| compound | space group | system | theory | remark | result | observed |
|---|---|---|---|---|---|---|
| BaV2O6·H2O | P212121 | - | BLYP | it relaxed far from the starting structure | formation energy per atom -2.36 eV/atom | - |
| zircon-type YAsO$_4$ | - | using the r²SCAN-relaxed structure | G0W0@r2SCAN, plus r2SCAN's shift by spin-orbit coupling | - | computed lowest direct bandgap 7.19 eV | - |
| Rh$_2$Sm | Fd-3m | - | r²SCAN | - | V/N 18.0 Å^3/atom | volume 17.61 Å³/atom (diffraction) |
| α-BeBr$_2$ | - | - | HSE06 | - | a-axis lattice constant 6.449 Å; b-axis length 11.491 Å; length of lattice vector c 5.562 Å | a = 5.569, b = 10.405, c = 5.543 Å (diffraction, on the paper's own axes) |